{"compound": "In4GaNAs4", "space_group": "I-4", "method": "DFT (r2SCAN)", "volume per atom [Å3/atom]": 24.2}
{"compound": "Nb2Ni", "space_group": "C2/m, no. 12", "method": "optPBE-vdW", "volume per atom [Å3/atom]": 15.7}
{"compound": "HfCo2Ni2Ga3", "space_group": "P-4m2, no. 115", "method": "MACE-MPA-0 (machine-learned potential)", "remark": "doubtful: it relaxed to a cell whose proportions differ from the given one's by over 8%", "volume per atom [Å3/atom]": 13.0}
{"compound": "Mg3Zn2STe4", "space_group": "Cm, no. 8", "method": "DFT (PBEsol)", "volume per atom [Å3/atom]": 29.0}
{"compound": "FePdNi2B2", "space_group": "Fmm2, no. 42", "method": "DFT (PBEsol)", "volume per atom [Å3/atom]": 9.4}
{"compound": "SrCd6Zn4", "space_group": "P-6m2, no. 187", "method": "hybrid DFT (HSE06)", "volume per atom [Å3/atom]": 21.6}
{"compound": "CoNi2Cu", "space_group": "I4/mmm, no. 139", "method": "DFT (PBEsol)", "volume per atom [Å3/atom]": 10.6}
{"compound": "PtNb2Te6", "space_group": "C2/m, no. 12", "method": "vdW-DF-C09", "volume per atom [Å3/atom]": 26.7}
{"compound": "SrRuIrSi2", "space_group": "I-4m2", "method": "DFT (PBEsol)", "volume per atom [Å3/atom]": 17.6}
{"compound": "Cd3Se2Te", "space_group": "Cc, no. 9", "method": "hybrid DFT (HSE06)", "volume per atom [Å3/atom]": 31.0}
{"compound": "MgGa2GeN4", "space_group": "I-42m", "method": "PET-OMat-S (machine-learned potential)", "volume per atom [Å3/atom]": 11.9}
{"compound": "Ti5In2As", "space_group": "Fmmm, no. 69", "method": "DFT (r2SCAN)", "volume per atom [Å3/atom]": 17.3}
{"compound": "Zr5Sc3Fe2Co6", "space_group": "C2", "method": "MACE-MPA-0 (machine-learned potential)", "volume per atom [Å3/atom]": 15.8}
{"compound": "Mo5B2P", "space_group": "I4/mcm, no. 140", "method": "DFT (r2SCAN)", "volume per atom [Å3/atom]": 12.4}
{"compound": "PtAuAg2", "space_group": "Pmm2, no. 25", "method": "DFT (PBEsol)", "volume per atom [Å3/atom]": 16.2}
{"compound": "Ru4FeGa5", "space_group": "P4/mmm, no. 123", "method": "MACE-MPA-0 (machine-learned potential)", "volume per atom [Å3/atom]": 13.9}
{"compound": "Ag6Al", "space_group": "R-3, no. 148", "method": "PET-OMat-S (machine-learned potential)", "volume per atom [Å3/atom]": 17.4}
{"compound": "CaBiSbO6", "space_group": "P312, no. 149", "method": "DFT-LDA", "volume per atom [Å3/atom]": 13.8}
{"compound": "Rb2WClI5", "space_group": "I4mm", "method": "mBEEF", "volume per atom [Å3/atom]": 41.3}
{"compound": "HfZr3Se8", "space_group": "P1, no. 1", "method": "DFT (PBEsol)", "volume per atom [Å3/atom]": 22.3}
{"compound": "Ru2NiCu", "space_group": "P4/mmm", "method": "DFT (r2SCAN)", "volume per atom [Å3/atom]": 12.4}
{"compound": "Cd3PbSSeTe2", "space_group": "Fmmm, no. 69", "method": "PET-OMAD-S (machine-learned potential)", "volume per atom [Å3/atom]": 25.6}
{"compound": "Sc6HfTi3N8", "space_group": "Cm, no. 8", "method": "hybrid DFT (HSE06)", "volume per atom [Å3/atom]": 12.0}
{"compound": "TaNb5W4Mo4", "space_group": "Amm2, no. 38", "method": "DFT (r2SCAN)", "volume per atom [Å3/atom]": 16.6}
{"compound": "Mg4La4ZnCd3In4", "space_group": "P-43m", "method": "DFT (PBEsol)", "volume per atom [Å3/atom]": 24.8}
{"compound": "GdNiAl", "space_group": "P-62m", "method": "DFT (PBEsol)", "volume per atom [Å3/atom]": 17.8}
{"compound": "Li11MgNi4Ag2", "space_group": "Cm, no. 8", "method": "DFT (PBEsol)", "volume per atom [Å3/atom]": 13.7}
{"compound": "Ca4Mg4Si3Ge", "space_group": "I4mm, no. 107", "method": "DFT (r2SCAN)", "volume per atom [Å3/atom]": 23.4}
{"compound": "K2GeI4", "space_group": "Fmmm", "method": "DFT (PBEsol)", "remark": "doubtful: it relaxed to a cell whose proportions differ from the given one's by over 8%", "volume per atom [Å3/atom]": 41.8}
{"compound": "Hf2WAl3", "space_group": "R-3m, no. 166", "method": "N12", "volume per atom [Å3/atom]": 17.2}
{"compound": "ZnSiO3", "space_group": "Amm2, no. 38", "method": "SevenNet-0+D3(BJ) (machine-learned potential)", "volume per atom [Å3/atom]": 13.0, "experiment": "ZnSiO3 (C2/c): volume = 11.05 Å³/atom (diffraction)"}
{"compound": "ZrMnRhGe", "space_group": "F-43m, no. 216", "method": "SevenNet-l3i5 (machine-learned potential)", "volume per atom [Å3/atom]": 15.0}